According to MACE-MPA-0 (machine-learned potential), KAuO2 (Cmcm, no. 63) (under uniaxial strain of +2% in the [001] direction, other dimensions fixed) has a strain energy of 3.914 meV atom⁻¹ and a stress along the uniaxial loading direction (positive for tension) of 2.990 GPa.
According to LDA, CdMnTe2 (P-3m1, no. 164) (-1% uniaxial deformation along [0001]) has a calculated band gap Eg of 0.00 eV. In the lab, unstrained CdMnTe2 (alloy, F-43m) shows a band gap of 2.2 eV (293 K, optical absorption edge).
According to PBEsol, delta′-NbN (P63/mmc) (+3% uniaxial strain along [0001], other dimensions held) (remark: without LO-TO splitting) has a highest Γ-point phonon frequency of 620 1/cm.
According to PET-OMat-S (machine-learned potential), Cu3In (P-3m1, no. 164) (under 2 GPa pressure) has a cell volume per atom of 14.7 A^3/atom.